First-principles data

[RPBE] Mg2C2O3S3 (C2): mean atomic volume = 19.6 Å³/atom
[DFT-r2SCAN] Pb2Se2VO8Cl (P21), pressure: 6 GPa: mean atomic volume = 14.4 Å³/atom [measured: Pb2Se2VO8Cl (P21) at ambient pressure: volume 15.75 Å³/atom (293 K, diffraction)]
[SevenNet-0 (machine-learned potential)] Mg2Zn2TeSe3 (Fmm2), ε_biax = -1.5% in the (001) plane: mean atomic volume = 26.4 Å³/atom
[MACE-MPA-0 (machine-learned potential)] BaPbIrO4 (I4mm): mean atomic volume = 15.4 Å³/atom
[DFT (LDA)] Ga2NAs (Cm): mean atomic volume = 16.1 Å³/atom
[DFT-PBEsol] Ba2ZrTiO6 (P4/mmm): mean atomic volume = 13.6 Å³/atom
[DFT-r2SCAN] wurtzite InN (P63mc), +0.75% uniaxial strain along [1-100]: mean atomic volume = 15.7 Å³/atom [measured: unstrained InN (P63mc): volume 15.39 Å³/atom (diffraction)]
[PW91] KScNb2O6 (P4/mmm): mean atomic volume = 12.8 Å³/atom